Within SevenNet-0 (machine-learned potential), RuNiGeSi (Pm) is found to have an atomic volume of 13.7 Å^3/atom.
Within PET-OMAD-S (machine-learned potential), gamma-CuTi-type ZrAg (-0.5% biaxial strain parallel to (100)) is found to have an atomic volume of 19.3 Å^3/atom. In experiments on unstrained ZrAg (P4/nmm), the volume is 19.85 Å³/atom (diffraction).
Within LDA, TiZrS4 (P-3m1) (+1.2% biaxial strain parallel to (0001)) is found to have an atomic volume of 19.4 Å^3/atom.
MnSe2 (Pa-3) was studied in LDA, where its atomic volume equals 15.8 Å^3/atom.
HfGe3O8 (C2/m) was studied in MACE-MPA-0 (machine-learned potential), where its atomic volume equals 10.4 Å^3/atom.
Ca2AgSn (Amm2) (-0.8% axial strain in the [001] direction) was studied in PBEsol, where its atomic volume equals 26.7 Å^3/atom.
Within vdW-DF-cx, B2 LuMg (Pm-3m) is found to have an atomic volume of 25.0 Å^3/atom. As measured, LuMg (Pm-3m) has a volume of 25.89 Å³/atom (diffraction).
LaPdGa6 (P4/mmm) (-3.6% biaxial strain parallel to (110)) was studied in PET-OMAD-S (machine-learned potential), where its atomic volume equals 18.3 Å^3/atom.
GeSi (Fm-3m) was studied in LDA, where its atomic volume equals 17.0 Å^3/atom.
Within RPBE, hcp Ru (P63/mmc) is found to have an atomic volume of 13.9 Å^3/atom. As measured, Ru (P63/mmc) has a volume of 13.55 Å³/atom (diffraction).
Within PBEsol, B20 RuGe (P213) (+3% biaxial strain in the (001) plane) is found to have an atomic volume of 14.5 Å^3/atom.
hcp Mg (P63/mmc) was studied in PET-OMat-S (machine-learned potential), where its atomic volume equals 22.7 Å^3/atom. Experiment gives Mg (P63/mmc) a volume of 23.24 Å³/atom (diffraction).